Calculated properties

Calculations on AlPO4 (aluminum orthophosphate) in P-42_1m, No. 113 with SevenNet-0 (machine-learned potential) yield a volume of 8.2 Å³/atom. When AlPO4 (P3221) is measured, the volume is 12.88 Å³/atom (298 K, diffraction). Calculations on ordered W0.5Mo0.5Se2 in P-6m2, No. 187 (+2.4% (0001) biaxial strain) with r2SCAN+rVV10 yield a theoretical band gap of 0.67 eV. Measurements on W0.5Mo0.5Se2 (monolayer, P63/mmc) find an optical gap of 1.63 eV (monolayer, 12 K, photoluminescence). Calculations on WZrSe4 in P-6m2, No. 187 with optB88-vdW yield a shear modulus (Hill average) of 20.06 GPa, a Young's modulus (Hill average) of 52.02 GPa, an elastic constant C11 of 131.4 GPa, an elastic constant C12 of 53.26 GPa, an elastic constant C13 of 10.12 GPa and an elastic constant C33 of 45.10 GPa. With DFT (PBEsol), we obtain for WMo3O8 in Cmmm a volume of 10.9 Å³/atom. With DFT (r2SCAN), we obtain for AgNiSi2O6 in C2/c a largest spin moment on one atom of 1.740 μB. Calculations on CsTiICl2 in P4/mmm, No. 123 (-2.25% [100] uniaxial strain) with revPBE yield a density of states within about 0.2 eV of the Fermi level of 0.793 states/eV per atom, a spin polarisation near the Fermi level of 100 %, a largest spin moment on one atom of 1.821 μB, an energy relative to the unstrained cell of 0.849 meV/atom and a uniaxial stress, positive in tension of -0.512 GPa. With DFT (PBE), we obtain for a two-dimensional crystal of BiAsSeTe2 (lattice parameters set to BiInSeTe2 values) (remark: doubtful) an ionization energy of 5.36 eV. With rev-vdW-DF2, we obtain for GaBNSb in Pmm2 a density of states within about 0.2 eV of the Fermi level of 0.207 states/eV per atom.